DFT results

DFT (r2SCAN) gives a (100)-oriented film of CuAsSe₂ (about 8 Å thick (on the ordered crystal's own axes), with Bi for the outermost As) an ionization energy of 4.40 eV.
hybrid DFT (HSE06) gives the (001) facet of Sc₅S₂ (space group C2/c, No. 15) (15.5 Å film) a work function Φ of 3.35 eV.
SevenNet-l3i5 (machine-learned potential) gives AgBaF₅ (space group P1̄, No. 2) a G_Hill of 9.15 GPa, an E_Hill of 22.52 GPa, a polycrystalline Poisson's ratio ν (Hill average) of 0.230, an aggregate compressional wave velocity VP of 2.375 km s⁻¹, an aggregate shear-wave velocity VS of 1.406 km s⁻¹ and a Debye temperature (elastic) of 178.8 K.
DFT (PBEsol) predicts that a scandium-for-tantalum substitution (site 1 of 4) in MoNb₂Ta₅C₈ (space group C2/m, No. 12) (1 in 10) (remark: doubtful) has a substitution energy E_sub of -0.83 eV.
r2SCAN+D3(BJ) gives Pt₂SeSO₈ (space group Amm2, No. 38) a mean atomic volume of 11.7 Å3/atom.
DFT-LDA gives Hg₅CdS₃Se₃ (space group Cm, No. 8) (remark: doubtful: it includes the strain energy of another functional's geometry) a formation energy from the elements of -0.34 eV/atom.
hybrid DFT (HSE06) gives the (100) facet of Hg₂SnCs₂Te₄ (space group C2/m, No. 12) (8.1 Å film) a computed band-gap energy of 1.71 eV.
PET-MAD-S 1.6 (machine-learned potential) predicts that the (112̄0) facet of ordered Hf₀.₅Ti₀.₅Pd₂Al (space group P6̄m2, No. 187) (6.3 Å film) has a surface formation energy of 1.88 J/m^2.
hybrid DFT (HSE06) predicts that an indium-for-gallium substitution (next to 2 As and 2 Bi) in Ga₄As₃Bi (space group C2, No. 5) (1 in 24) (remark: doubtful: it includes the strain energy of another functional's geometry) has a substitution energy E_sub of 0.50 eV.
EV93 predicts that GaAu₄La₂Ge₃ (space group C222, No. 21) has a density of states within about 0.4 eV of the Fermi energy of 0.370 states/eV per atom.
HSE12s predicts that Si substituting for Sb (next to 4 Ga) in Ga3Al2P3Sb2 (space group R3m) (1 in 8) has a density of states within about 0.4 eV of the Fermi energy of 0.066 states/eV per atom.
DFT (r2SCAN) gives an indium-for-germanium substitution in chalcopyrite cadmium germanium diarsenide (space group I4̄2d, No. 122) (1 in 8) a cell length a of 5.972 Å, a c-axis length of 11.49 Å, an average nearest-neighbor distance at the 4-coordinate dopant site of 2.611 Å and a ΔV/V (per-atom volumes) of 1.421 %.
MGGAC predicts that a (010) film of CuInS2 (about 8 Å thick (on the ordered crystal's own axes), with Te for the outermost S) has a computed band-gap energy of 1.46 eV.
PET-OMat-S (machine-learned potential) gives double perovskite strontium copper tungstate a mean atomic volume of 12.9 Å3/atom. Measurements on it find a volume of 12.32 Å³/atom (diffraction).
GAM predicts that a neutral H interstitial in CdSn5Te6 (space group C2/m) (36-atom cell, from the pure elements) (remark: doubtful: it includes the strain energy of another functional's geometry) has a defect formation enthalpy ΔHf of 1.21 eV.
r2SCAN+SOC gives Al₂Y₆C (space group Fm3̄m, No. 225) a density of states within about 0.2 eV of the Fermi energy of 0.672 states/eV per atom.
PET-OMat-S (machine-learned potential) gives a niobium-for-palladium substitution in B2 PdMn (1 in 16) a substitution energy E_sub of 0.82 eV.
PET-OMat-S (machine-learned potential) predicts that Pd₂GdSi₃ (space group P6/mmm, No. 191) has a formation energy from the elements of -0.61 eV/atom.
r2SCAN+SOC predicts that the (110) facet of BiAgMg (space group F4̄3m, No. 216) (21.1 Å film) has a density of states within about 0.2 eV of the Fermi energy of 0.132 states/eV per atom.
DFT-LDA gives the (112̄0) facet of ZnAuMgBa (space group R3m, No. 160) (9.4 Å film) (remark: doubtful: it includes the strain energy of another functional's geometry) a surface formation energy of 0.78 J/m^2.
HISS gives Ti₂B (space group C2/m, No. 12) a density of states within about 0.4 eV of the Fermi energy of 0.384 states/eV per atom.
rev-vdW-DF2 predicts that a 2D slab of ordered W₀.₅Mo₀.₅SSe (space group C2/m, No. 12) (2 layers) has an electron affinity χ of 4.54 eV.
rev-vdW-DF2 predicts that a bismuth-for-tin substitution in Sn₃Au₄ (space group I4̄3d, No. 220) (1 in 12) has a density of states within about 0.4 eV of the Fermi energy of 0.367 states/eV per atom.
DFT (PBEsol) gives the (010) facet of Zr₂N₂O (space group C2/m, No. 12) (4.3 Å film) an electron affinity χ of 2.48 eV.
hybrid DFT (HSE06) predicts that a lead-for-copper substitution in 2H delafossite copper(I) aluminate (1 in 8) has a computed largest spacing between adjacent energy levels near the Fermi level of 0.805 eV and a computed electronic gap between occupied and empty levels of 0.000 eV.
vdW-DF gives the (101̄0) facet of AlGeO₃ (space group P3̄1m, No. 162) (16.8 Å film) a computed smallest direct gap of 3.185 eV.
DFT (r2SCAN) predicts that PdYAs₂ (space group P4/nmm, No. 129) has a cell length a of 4.035 Å, a c-axis length of 9.643 Å, a ρ of 7.300 g/cc, a nearest-neighbor distance averaged over all atoms of 2.750 Å and a shortest interatomic distance of 2.564 Å.
DFT (r2SCAN) predicts that Sn₂InAg₅Au₄ (space group P3m1, No. 156) has a cell length a of 3.069 Å and a c-axis length of 28.40 Å.
hybrid DFT (HSE06) predicts that the (100) surface of Ru3CoAl4 (space group I4/mmm) (10.4 Å film) has a work function Φ of 4.83 eV.
PET-MAD-S 1.6 (machine-learned potential) gives Al substituting for Zn (next to 2 Ga and 1 Zn) in Ba3Zn4Ga2 (space group C2/m) (1 in 12) a substitution energy E_sub of 0.08 eV.
optPBE-vdW predicts that a phosphorus-for-arsenic substitution (site 1 of 3) in Ni₃MnCa₂As₄ (space group C222, No. 21) (1 in 12) has a density of states within about 0.4 eV of the Fermi energy of 0.515 states/eV per atom, a spin polarization around the Fermi energy of 2.66 %, a M_tot per cell of 10.12 μB and a largest local magnetic moment (spin contribution) of 3.155 μB.
r2SCAN+rVV10 predicts that molybdenum at a substitutional site in fcc metallic rhodium (1 in 27) has a density of states within about 0.4 eV of the Fermi energy of 1.179 states/eV per atom.